* Sr2Pd2Ag (C2/m): DFT (PBEsol) DOS within ~0.4 eV of E_F 0.377 states/eV per atom
* nisbite (NiSb2): DFT (PBEsol) electron-phonon coupling strength λ 0.279, electron MFP at 300 K 11.62 nm
* HgN6 (No. 5), constrained to the ZnN6 lattice: PET-OMat-S (machine-learned potential) lowest q = 0 optical phonon frequency ν_opt (minus sign if imaginary) -51.74 cm⁻¹
* Ag2KCsO4 (No. 5), biaxially strained by -3% in the (001) plane: B3PW91 theoretical bandgap 3.10 eV
* Ga4InCd (No. 119): HSE06 hybrid DFT (remark: doubtful: the cell and its end members may not have kept one structure) formation energy referenced to the Fd-3m phases of InGa2 and CdGa2 1.234 meV atom⁻¹
* LaIrGa3 (I4mm): DFT (PBEsol) mean atomic volume 19.4 Å³ per atom
* Sc4SiSe3 (No. 139), ε_[100] = +2%, uniaxial: r2SCAN meta-GGA cell parameter along the c axis 10.98 Å, calculated density 4.454 g cm⁻³, mean nearest-neighbour (NN) spacing 2.678 Å, minimum first-shell distance around Si 2.611 Å, largest Si–ligand distance in the first coordination shell 2.779 Å, mean lateral strain ε_lat -0.280 %
* LaSrSi2 (No. 63): DFT (PBEsol) formation energy per atom -0.66 eV/atom
* SnRhV (No. 216): DFT (PBEsol) bulk modulus K 165 GPa
* Cd5S4Te (I-4): DFT (PBEsol) (remark: doubtful) static ε_r 10.6
* CuAgTi2 (No. 99): r2SCAN meta-GGA basal-plane ρλ 11.10 10⁻¹⁶ Ω m², ρλ along the c-axis 19.73 10⁻¹⁶ Ω m²
* GaInPAs (No. 17): TPSS mean atomic volume 24.7 Å³ per atom
* FeRuBaO6 (No. 149): HSE06 hybrid DFT (remark: doubtful) total magnetic moment per atom 0.00 μ_B/atom
* RuLi2Br6 (No. 148): rVV10 lowest q = 0 optical phonon frequency ν_opt (minus sign if imaginary) 60.09 cm⁻¹
* CdSe (No. 36): r2SCAN meta-GGA mean atomic volume 28.9 Å³ per atom [lab value: CdSe (P63mc): volume 28.05 Å³/atom (diffraction)]
* BiCu2LaO2Te2 (No. 99): SevenNet-l3i5 (machine-learned potential) lowest q = 0 optical phonon frequency ν_opt (minus sign if imaginary) -28.78 cm⁻¹
* GaIn4AsSb4 (No. 160): revTPSS DOS within ~0.2 eV of E_F 0.045 states/eV per atom
* IrAgRb2Cl6 (No. 87): PET-MAD-S 1.6 (machine-learned potential) mean atomic volume 25.8 Å³ per atom
* FrYSe2 (R-3m), +1.6% uniaxial strain along [11-20]: HSE06 hybrid DFT theoretical direct gap E_g,dir 3.019 eV, strain energy 1.419 meV atom⁻¹, uniaxial stress σ (positive in tension) 0.846 GPa
* NbTi2HfN4 (No. 25): r2SCAN meta-GGA DOS within ~0.2 eV of E_F 0.428 states/eV per atom
* Au6Bi3Te2Se (Cm): r2SCAN meta-GGA lowest q = 0 optical phonon frequency ν_opt (minus sign if imaginary) 23.40 cm⁻¹
* chalcopyrite AgGaS2 (I-42d), -1.5% uniaxial strain along [001]: WC theoretical direct gap E_g,dir 1.054 eV [lab value: unstrained AgGaS2 (I-42d): band gap 2.75 eV (298 K)]
* GaIn2NaI4 (No. 10), ε_[001] = +0.75%, uniaxial: r2SCAN meta-GGA (remark: without LO-TO splitting) maximum zone-center phonon frequency (no LO-TO splitting) 125 cm⁻¹
* MnP-type NiGe, ε_[010] = -1.5%, uniaxial: r2SCAN+rVV10 DOS within ~0.2 eV of E_F 0.300 states/eV per atom, uniaxial stress σ (positive in tension) -1.067 GPa